{"compound": "MgHg4S2Se3", "space_group": "Imm2, No. 44", "method": "DFT (PBEsol)", "cell volume per atom [Å³ per atom]": 27.0}
{"compound": "RuPd2NiSi4", "space_group": "Pm", "method": "MACE-MPA-0 (machine-learned potential)", "cell volume per atom [Å³ per atom]": 13.8}
{"compound": "C18H10Cl2", "space_group": "P-1, No. 2", "experiment": "volume = 10.80 Å³/atom (293 K, diffraction)", "method": "r2SCAN+D3(BJ)", "cell volume per atom [Å³ per atom]": 10.3}
{"compound": "La3In4Ge2", "space_group": "C2/m", "method": "DFT (r2SCAN)", "cell volume per atom [Å³ per atom]": 27.9}
{"compound": "Sn4BiAs2", "space_group": "P1", "method": "PET-OMat-S (machine-learned potential)", "cell volume per atom [Å³ per atom]": 31.7}
{"compound": "Fe2WCSn", "space_group": "P4/mmm, No. 123", "method": "DFT (PBEsol)", "cell volume per atom [Å³ per atom]": 12.7}
{"compound": "Ga2In4As3Sb3", "space_group": "P3m1, No. 156", "method": "DFT (PBEsol)", "cell volume per atom [Å³ per atom]": 29.5}
{"compound": "Nb3Mn2Pd", "space_group": "P4/mmm, No. 123", "method": "DFT (PBEsol)", "cell volume per atom [Å³ per atom]": 14.6}
{"compound": "CaFeNiSi2", "space_group": "I-4m2, No. 119", "system": "(001) in-plane biaxial strain of -3%", "method": "hybrid DFT (HSE06)", "cell volume per atom [Å³ per atom]": 14.3}
{"compound": "NbFe2", "space_group": "Fd-3m", "system": "spins alternating (001) planes", "method": "DFT (PBEsol)", "cell volume per atom [Å³ per atom]": 12.3}
{"compound": "SnSi8C", "space_group": "R3m, No. 160", "system": "P = 6 GPa", "method": "GFN1-xTB (tight binding)", "cell volume per atom [Å³ per atom]": 19.3}
{"compound": "HfZrPt2AlBi", "space_group": "I-4, No. 82", "system": "-1% axial strain in the [001] direction", "method": "DFT (r2SCAN)", "cell volume per atom [Å³ per atom]": 21.2}
{"compound": "Ni6BBi2", "space_group": "Fm-3m", "method": "DFT (r2SCAN)", "cell volume per atom [Å³ per atom]": 13.0}
{"compound": "Cu3PTe4", "space_group": "P-43m, No. 215", "method": "MACE-MPA-0 (machine-learned potential)", "cell volume per atom [Å³ per atom]": 26.3}
{"compound": "PbP", "space_group": "P-3m1, No. 164", "method": "optB88-vdW", "cell volume per atom [Å³ per atom]": 25.5}
{"compound": "Rh3Ni5", "space_group": "I-4m2, No. 119", "method": "DFT (PBEsol)", "cell volume per atom [Å³ per atom]": 11.7}